DFT results

CdCr2Te3 (space group I-4m2), (116) surface by r²SCAN+rVV10 → surface energy σ 0.4 J m⁻²
GaZnGeN₃ (space group C222₁), temperature: 300 by r2SCAN → κ_L along c at 300 K (r2SCAN-BTE) 76.59 W/(m K)
Pt₃Rb₄S₅ (space group R3c), (101̄7) surface by r2SCAN (remark: may be polar) → surface energy σ 0.4 J m⁻²
InCdGeSb₃ (space group P2₁) by r²SCAN, on the structure from r²SCANh, of the electrons alone, at long wavelengths → n (r²SCAN) 3.695, r2SCAN birefringence 0.097
MgBr2 (space group P-3m1) by r²SCAN+rVV10 → formation energy -1.7 eV per atom; vs measured: formation enthalpy = -524.2 kJ/mol (powder, 298 K, solution calorimetry)
Ga₂Mo₂C (space group P6₃/mmc), (101̄1) surface by r2SCAN → surface energy σ 1.8 J m⁻²
MoRaO₄ (space group P2₁/c), temperature: 300 by Boltzmann equation in r²SCAN+U → r2SCAN+U BTE lattice thermal conductivity κ_lat at 300 K, averaged over x, y and z 0.57 W/(m K), lattice thermal conductivity along the least conductive direction at 300 K (BTE, r2SCAN+U) 0.46 W/(m K), κ_lat anisotropy ratio (max/min) at 300 K from BTE calculations using r2SCAN with a Hubbard U correction 1.41, r2SCAN+U average phonon linewidth-to-frequency ratio at 300 K 7.1 %, proportion of κ_lat carried by intermode tunnelling at 300 K calculated with r2SCAN+U 61 %
MoAlB MAB phase (space group Cmcm) by r2SCAN → formation energy -0.5 eV per atom; vs measured: formation enthalpy = -132 kJ/mol (layered orthorhombic MoAlB, ceramic, 298 K, thermal analysis and calorimetry with literature data for MoB and Al)
YSi₃O (space group P3̄m1) by r2SCAN → calculated VBM–CBM gap 1.0 eV
BaS9 (space group C2) by r2SCAN → volume per atom 30 Å^3/atom
Zn₂Cu₃AsO₆ (space group R3̄c) by HSE06 → calculated E_g (direct) 2.04 eV
ordered Ga₀.₇₅Al₀.₂₅P (space group P4̄3m) by HSE06 → calculated E_g (direct) 2.31 eV
NiLi₂GeO₄ (space group P2/c) by harmonic phonons (r²SCAN, with PBEsol+U's Born charges) → r2SCAN-calculated lowest optical vibrational frequency at Γ (minus sign for imaginary modes) 165 cm^-1, highest zone-centre mode frequency from r²SCAN, neglecting LO–TO splitting 643 cm^-1, softest cell-doubling zone-boundary phonon in r2SCAN (imaginary frequencies given as negative) 79 cm^-1, frequency of the leading phonon instability in r²SCAN (negative, 0 if no mode is unstable) 0 cm^-1, phonon cutoff frequency from r2SCAN 683 cm^-1, ⟨ω_ph⟩ (r2SCAN) 383 cm^-1
Hg5Zn7S12 (space group C2) by r²SCANh → volume per atom 22 Å^3/atom
Sn₂Mg₂AsP₃ (space group C2) by AMSET without the carriers' screening of phonons (r²SCAN's bands fitted to HSE06's, with spin-orbit coupling) → AMSET-calculated electron mobility μ_e at 900 K 110 cm²/(V s), peak n-type thermoelectric power factor S²σ at 900 K from AMSET 30.9 μW/(cm K²), AMSET thermopower at n = 10¹⁹ cm⁻³ and T = 900 K -286 uV/K, maximum figure of merit zT under electron doping at 900 K using an assumed lattice thermal conductivity 0.73, AMSET-calculated n-type mobility at 900 K along the axis with the second-highest mobility 107 cm²/(V s), Fröhlich scattering rate for electrons in the pristine material at 900 K 57.6 per ps
BeLa₂O₄ (space group P2₁/c) by PBE0 → PBE0 band gap 6.28 eV